{"formula": "rhombohedral potassium niobium oxide", "case": "under biaxial strain of -3% in the (11-20) plane", "xc": "r²SCAN", "volume [Å³ per atom]": 13, "observed": "unstrained KNbO3 (P4mm): volume = 12.98 Å³/atom (diffraction)"}
{"formula": "RuIr2Co2", "sg": "P-3m1", "case": "spins parallel", "xc": "LDA", "largest spin moment on one atom [μB]": 1.650}